Simulation summary

| Compound | Symmetry | System | Theory | Result | lab value |
|---|---|---|---|---|---|
| cubic zirconium monosilicide (ZrSi) | F-43m | - | r²SCAN | calculated direct gap Eg,dir 0.175 eV | - |
| ZnHg2TeSSe | P21 | - | HSE12 | calculated direct gap Eg,dir 1.147 eV | - |
| beta-gallium(II) sulfide | P6_3/mmc | shear strain of +3.6% between the [1-100] and [0001] directions | GW (G₀W₀@HSE06) | calculated direct gap Eg,dir 3.427 eV | unstrained GaS (P63/mmc): smallest direct gap = 2.79 eV (powder, diffuse reflectance) |
| tetragonal ordered BaI0.5Br1.5 | P-4m2 | - | HSE06 | calculated direct gap Eg,dir 5.219 eV | - |
| rhombohedral strontium aluminum tantalate (Sr2AlTaO6) | R-3 | in the unit cell of Ca2AlTaO6 | PBEsol | calculated direct gap Eg,dir 3.844 eV | - |
| orthorhombic ZnCu2SiSe2Te2 | Fmm2 | - | HSE06 | calculated direct gap Eg,dir 1.089 eV; hole eff. mass (directional harmonic avg.) 0.292 m_e | - |
| Ge2N2O | Cmc21 | -2% uniaxial strain along [010] | HISS | calculated direct gap Eg,dir 5.563 eV | - |
| trigonal AlGa5As6 | P3m1 | - | LDA | calculated direct gap Eg,dir 0.445 eV | - |
| trigonal lanthanum oxyselenide (La2O2Se) | P-3m1 | P = 2 GPa | optB88-vdW | calculated direct gap Eg,dir 2.790 eV | - |
| orthorhombic boron nitride (BN) | Fmm2 | - | DD-PBE0 | calculated direct gap Eg,dir 6.581 eV | BN (hexagonal (layered), P63/mmc): smallest direct gap = 6.42 eV (film, 300 K, photocurrent excitation spectroscopy) |
| α-tin monoselenide | Pnma | -1.6% [100] uniaxial strain | PBEsol0 | calculated direct gap Eg,dir 1.878 eV | unstrained SnSe (orthorhombic layered Pmcn, Pnma): smallest direct gap = 1.05 eV (300 K, polarised white-light reflection/transmission) |
| Cu2TiCl6 | R3 | - | rVV10 | calculated direct gap Eg,dir 0.908 eV | - |
| wurtzite zinc sulphide | - | P = 4 GPa | PBEsol | calculated direct gap Eg,dir 2.359 eV | ZnS (2H, P63mc) at ambient pressure: band gap = 3.91 eV (2 K, gap at Gamma) |
| trigonal sodium selenide (Na2Se) | P-3m1 | - | PBEsol+SOC | calculated direct gap Eg,dir 1.206 eV | - |
| rhombohedral ordered Ge0.75Si0.25 | R3m | - | sX-LDA | calculated direct gap Eg,dir 0.687 eV | - |
| orthorhombic sulfur (S) | Cmme | P = 1.5 GPa | r2SCAN+D3(BJ) | calculated direct gap Eg,dir 1.051 eV | - |